Calculated properties

NO2 (space group P-1); optPBE-vdW (remark: without LO-TO splitting); highest phonon wavenumber at q = 0 (without LO–TO splitting): 1712 cm⁻¹; vs measured: NO2 (Im-3): highest zone-centre phonon 1724 cm⁻¹ (Raman)
Hf1 Mo1 Pd1 Ti1 (space group P4mm); HSE06 (remark: without LO-TO splitting); highest phonon wavenumber at q = 0 (without LO–TO splitting): 274 cm⁻¹
Br1 Ga1 I2 (space group P-1); HSE06+D3 (remark: without LO-TO splitting); highest phonon wavenumber at q = 0 (without LO–TO splitting): 300 cm⁻¹
Ba1 Br1 P1 Sr1 (space group R3m); PET-OMAD-S (machine-learned potential) (remark: without LO-TO splitting); highest phonon wavenumber at q = 0 (without LO–TO splitting): 237 cm⁻¹
Ag2 Hg1 S2 Se2 Sn1 (space group Fmm2), +2.4% biaxial strain in the (001) plane, other dimensions held; PBEsol (remark: without LO-TO splitting); highest phonon wavenumber at q = 0 (without LO–TO splitting): 286 cm⁻¹
Mo2 Ni1 Pd1 Ti8 (space group I4/mmm); EAM (force field) (remark: without LO-TO splitting); highest phonon wavenumber at q = 0 (without LO–TO splitting): 289 cm⁻¹
Bi1 Na1 O6 Ti2 (space group R3), on the lattice of NaBiHf2O6; PBEsol (remark: without LO-TO splitting); highest phonon wavenumber at q = 0 (without LO–TO splitting): 754 cm⁻¹
Bi2WO6 (space group Aea2), -1.5% uniaxial strain along [010]; PBEsol (remark: without LO-TO splitting); highest phonon wavenumber at q = 0 (without LO–TO splitting): 969 cm⁻¹; vs measured: unstrained Bi2WO6 (orthorhombic Aurivillius, Pca21): highest zone-centre phonon 816 cm⁻¹ (powder, 300 K, Raman)